Simulation summary

We ran PET-OMat-S (machine-learned potential) on Cu4NiAl5 in P4/mmm and found that its E_form is -0.28 eV/atom.
We ran HSE06 on CdZn4S2Se3 in Imm2 and found that its lattice constant a is 3.999 Å, its lattice constant b is 4.015 Å, its lattice constant c is 28.53 Å, its crystallographic density D_x is 4.894 g/cc, its mean nearest-neighbor separation is 2.428 Å and its shortest Se–neighbor distance in the first coordination shell is 2.460 Å.
When Nb3Ta2Mo2 in R-3m is calculated with r²SCAN, the V/N is 17.2 Å3/atom.
We ran rev-vdW-DF2 on 2H-PbI2 in P-3m1 and found that its V/N is 42.4 Å3/atom. Measurements on it find a volume of 41.79 Å³/atom (diffraction).
When Ti8Ru3Pd in P4/mmm is calculated with PET-OMat-S (machine-learned potential), the V/N is 15.5 Å3/atom.
When Sr4PSbICl in P1 is calculated with GGA-PBEsol, the V/N is 34.6 Å3/atom.
When SrFeCr2O8 in P-3m1 (-2% uniaxial strain along [11-20]) is calculated with LDA, the magnetic moment per atom is 0.33 μB per atom.
When Sc4Se4TeS in C2/m is calculated with HSE06, the calculated minimum vertical band gap is 1.930 eV.